Calculated properties

Ga2PSb in R3m, -2.4% uniaxial strain along [0001] by r²SCAN -> lattice constant a 4.117 Å, lattice constant c 19.67 Å, density 5.040 g/cm³, mean distance to the nearest neighbour 2.422 Å, shortest distance from Sb to its first shell of neighbours 2.561 Å, longest distance from Sb to its first shell of neighbours 2.610 Å
Ru2Al3 in I4/mmm by r²SCAN -> lattice constant a 3.078 Å, lattice constant c 14.27 Å, density 6.954 g/cm³, mean distance to the nearest neighbour 2.540 Å, shortest distance from Ru to its first shell of neighbours 2.512 Å, longest distance from Ru to its first shell of neighbours 3.078 Å
AgZn2GaSe4 in I-42m, +1.2% uniaxial strain along [110] by HSE -> lattice constant a 5.887 Å, lattice constant c 11.18 Å, density 5.353 g/cm³, mean distance to the nearest neighbour 2.464 Å, shortest distance from Zn to its first shell of neighbours 2.483 Å, longest distance from Zn to its first shell of neighbours 2.491 Å [expt.: unstrained AgZn2GaSe4 (I-42m): a = 5.724, c = 11.337 Å (polycrystal, powder X-ray diffraction)]
α-CuInSe2, +1.6% uniaxial strain along [110] by r²SCAN -> lattice constant a 5.851 Å, lattice constant c 11.55 Å, density 5.651 g/cm³, mean distance to the nearest neighbour 2.474 Å, shortest distance from Cu to its first shell of neighbours 2.425 Å, longest distance from Cu to its first shell of neighbours 2.431 Å [expt.: unstrained CuInSe2 (I-42d): density 5.65 g/cm³ (298 K); unstrained CuInSe2 (chalcopyrite, I-42d): a = 5.789, c = 11.612 Å (298 K)]
ZrGeSb in P4/nmm by r²SCAN -> lattice constant a 3.822 Å, lattice constant c 8.704 Å, density 7.459 g/cm³, mean distance to the nearest neighbour 2.853 Å, mean distance from Zr to its 9 nearest neighbours 2.952 Å
Al3BP3As in Pmm2 by r²SCAN -> lattice constant a 3.709 Å, lattice constant b 3.719 Å, lattice constant c 21.76 Å, density 2.872 g/cm³, mean distance to the nearest neighbour 2.274 Å
Nb2PdSi2 in Immm, -0.75% uniaxial strain along [100] by r²SCAN -> lattice constant a 3.741 Å, lattice constant b 5.239 Å, lattice constant c 7.739 Å, density 7.627 g/cm³, mean distance to the nearest neighbour 2.481 Å, shortest distance from Nb to its first shell of neighbours 2.687 Å
wurtzite InP in P63mc by HSE -> lattice constant a 4.167 Å, lattice constant c 6.834 Å, density 4.712 g/cm³, mean distance to the nearest neighbour 2.553 Å, shortest distance from In to its first shell of neighbours 2.553 Å, longest distance from In to its first shell of neighbours 2.561 Å [expt.: InP (P63mc): a = 4.142, c = 6.801 Å (nanostructure, X-ray diffraction); InP (cubic, F-43m): density 4.79 g/cm³]
In2GaAl2Sb5 in Imm2 by r²SCAN -> lattice constant a 4.470 Å, lattice constant b 22.29 Å, lattice constant c 6.317 Å, density 5.075 g/cm³, mean distance to the nearest neighbour 2.699 Å
NbVAu2 in P4/mmm, -0.75% biaxial strain in the (110) plane by r²SCAN -> lattice constant a 3.957 Å, lattice constant c 4.151 Å, density 13.75 g/cm³, mean distance to the nearest neighbour 2.772 Å, shortest distance from V to its first shell of neighbours 2.772 Å, longest distance from V to its first shell of neighbours 2.867 Å
α-AgAlO2, -1% biaxial strain in the (0001) plane by r²SCAN -> lattice constant a 2.851 Å, lattice constant c 18.43 Å, density 6.409 g/cm³, mean distance to the nearest neighbour 1.957 Å, shortest distance from O to its first shell of neighbours 1.906 Å, longest distance from O to its first shell of neighbours 2.110 Å [expt.: unstrained AgAlO2 (3-layer polytype, R-3m): a = 2.887, c = 18.316 Å (powder XRD)]
ScGa in P21/m by r²SCAN -> lattice constant a 4.043 Å, lattice constant b 3.872 Å, lattice constant c 5.474 Å, density 4.782 g/cm³, mean distance to the nearest neighbour 2.698 Å, mean distance from Ga to its 9 nearest neighbours 2.820 Å
BaSnZnSb2 in Cmc21, at 3 GPa by r²SCAN -> lattice constant a 4.711 Å, lattice constant b 17.38 Å, lattice constant c 7.206 Å, density 6.360 g/cm³, mean distance to the nearest neighbour 2.920 Å, shortest distance from Sn to its first shell of neighbours 2.937 Å
Li3NbO4 in I4/mmm by r²SCAN -> lattice constant a 4.106 Å, lattice constant c 8.455 Å, density 4.142 g/cm³, mean distance to the nearest neighbour 2.002 Å, shortest distance from O to its first shell of neighbours 1.910 Å, longest distance from O to its first shell of neighbours 2.317 Å
SiS in Cmc21, +2% biaxial strain in the (010) plane by rVV10 -> lattice constant a 3.423 Å, lattice constant b 13.17 Å, lattice constant c 4.053 Å, density 2.186 g/cm³, mean distance to the nearest neighbour 2.194 Å, shortest distance from S to its first shell of neighbours 2.194 Å [expt.: unstrained SiS (phase not stated): density 1.85 g/cm³]
Ta2NbCN2 in Pm by r²SCAN -> lattice constant a 5.203 Å, lattice constant b 2.927 Å, lattice constant c 5.279 Å, density 11.73 g/cm³, mean distance to the nearest neighbour 2.089 Å, mean distance from Nb to its 6 nearest neighbours 2.196 Å